First-principles data

Experiment gives SO2 (Aea2) a refractive index of 1.48 (film, at 670 nm, 85 K, two-angle laser interferometry). G0W0+BSE gives SO₂ in Aea2, no. 41 (pressurized to 0.5 GPa) an E_b (lowest direct exciton) of 3.825 eV, a lowest dipole-allowed exciton energy of 3.568 eV and a refractive index n at 589 nm with electron-hole interaction of 1.555. HSE06+BSE gives Ba₂ZnF₆ in I4/mmm, no. 139 an E_b (lowest direct exciton) of 1.648 eV, a lowest dipole-allowed exciton energy of 7.138 eV and a refractive index n at 589 nm with electron-hole interaction of 1.621. HSE06+BSE gives RbTlSc₂S₄ in P6̄m2, no. 187 an E_b (lowest direct exciton) of 0.325 eV. HSE06+BSE gives CaH₂S₂ in P3̄m1, no. 164 an E_b (lowest direct exciton) of 1.014 eV, a lowest dipole-allowed exciton energy of 4.089 eV and a refractive index n at 589 nm with electron-hole interaction of 2.055.